Calculated properties

Compound, Symmetry, Case, Method, Remark, Result, expt.
Hf3TiC2S2, P-6m2, -, SCAN, doubtful: it includes the strain energy of another functional's geometry, energy of formation -1.48 eV/atom, -
tetragonal ZnGaAlS4, "I-4, no. 82", pressurized to 1 GPa, optB88-vdW, -, mean electron mass 0.27 m_e, -
trigonal Sc6Sn2N, "P-3m1, no. 164", -, BEEF-vdW, -, volume 20.3 Å³/atom, -
trigonal Ac2O3, "P-3m1, no. 164", -3% equibiaxial strain in (0001), HSE06 hybrid DFT, -, strain normal to the (0001) plane 3.569 %, -
ScHfIrCo, F-43m, -, vdW-DF, -, net moment 0.20 μB/atom, -
orthorhombic Sr2Fe3O3S2, "Pbam, no. 55", -, DFT (PBEsol), -, volume 14.1 Å³/atom, -
tetragonal Mg4Sc6HfZr, "I4/mmm, no. 139", -2% equibiaxial strain in (001), r2SCAN meta-GGA, -, volume 23.3 Å³/atom, -
triclinic CH3N3O2Se, "P-1, no. 2", pressurized to 4 GPa, r2SCAN+D3(BJ), -, lattice constant a 5.457 Å; lattice constant b 5.746 Å; lattice constant c 7.161 Å; density 2.799 g/cm³; mean distance to the nearest neighbour 1.264 Å; shortest distance from O to its first shell of neighbours 1.607 Å, -
stannite Cu2ZnGeSe4, -, +0.75% equibiaxial strain in (110), PET-OMat-S (machine-learned potential), -, volume 22.8 Å³/atom, unstrained Cu2ZnGeSe4 (I-42m): volume = 21.73 Å³/atom (diffraction)
hexagonal FeGe, P6/mmm, -, r2SCAN meta-GGA, -, density of states within about 0.2 eV of the Fermi level 0.527 states/eV per atom; spin polarisation near the Fermi level 0.85 %; largest spin moment on one atom 2.367 μB, "ordered moment = 1.7 μB (hexagonal, for Fe, neutron diffraction)"
orthorhombic ZrMo3S8, "Imm2, no. 44", +1% equibiaxial strain in (010), r2SCAN+D3(BJ), -, longest distance from S to its first shell of neighbours 2.584 Å; strain normal to the (010) plane -0.355 %, -
orthorhombic Zn5Ir6Al, "Immm, no. 71", +2% [100] uniaxial strain, r2SCAN meta-GGA, -, volume 13.6 Å³/atom, -
tetragonal Nb2TaVSn4Sb4, "I4mm, no. 107", -, r2SCAN meta-GGA, -, energy of formation -0.04 eV/atom, -
CSe2, Pa-3, -, HSE06 hybrid DFT, -, mean electron mass 1.63 m_e, -
rhombohedral Al6BAs7, "R3m, no. 160", +1.5% equibiaxial strain in (0001), PET-OMat-S (machine-learned potential), -, volume 22.7 Å³/atom, -
cubic TaRuFeAl, "F-43m, no. 216", -, HSE06 hybrid DFT, -, theoretical band gap 1.17 eV, -